Calculations on TaNb2Sn in P42/mmc with PBE yield a volume of 18.8 Å³ per atom.
In experiments on InAg2Ho (Fm-3m), the volume is 20.47 Å³/atom (diffraction). With r2SCAN, we obtain for Heusler InAg2Ho a volume of 20.7 Å³ per atom.
Calculations on AlNi3RbO8 in #160 with r2SCAN+rVV10 yield a volume of 13.8 Å³ per atom.
With r2SCAN, we obtain for Ra2OSe in P4/nmm a volume of 32.5 Å³ per atom.
With PBE, we obtain for CuFeSb in #129 a volume of 16.1 Å³ per atom.
With r2SCAN, we obtain for Li5CuC6N6 in #157 a volume of 13.2 Å³ per atom.
Calculations on Li2VS2 in P-3m1 with r2SCAN yield a volume of 15.4 Å³ per atom.
Calculations on MoVLiO6 in #9 with PBE yield a volume of 40.6 Å³ per atom.
In experiments on Rb2CO3 (P21/c), the volume is 17.98 Å³/atom (diffraction). With r2SCAN, we obtain for Rb2CO3 in Cmcm a volume of 32.2 Å³ per atom.
With r2SCAN, we obtain for PdLiB in #216 a volume of 11.3 Å³ per atom.
With PBE, we obtain for Co3Pr2Si5 in #72 a volume of 15.9 Å³ per atom.
Calculations on BiTh2 in #129 with r2SCAN yield a volume of 32.5 Å³ per atom.